Calculated properties

CaB3C (P4/mbm)
functional: r2SCAN
B0: 185 GPa

AlCr6Rh3O24 (R3, #146)
functional: r2SCAN+U
B0: 35 GPa

Be3SiAs2Te2 (P-4m2, #115)
functional: r2SCAN
B0: 71 GPa

SrErS2 (R-3m, #166)
functional: r2SCAN
B0: 77 GPa

PdPtS2 (Pmna, #53)
functional: r2SCAN
B0: 126 GPa

FePd3 (R-3m, #166)
functional: r2SCAN
B0: 186 GPa
experimental value: FePd3 (atomically ordered cubic (Cu3Au type), Pm-3m): bulk modulus 183 GPa (high-pressure powder neutron diffraction)

Ca5Sm2Rh (C2/m, #12)
functional: PBEsol
B0: 23 GPa

Mg4In3H2 (I4/mmm, #139)
functional: PBEsol
B0: 48 GPa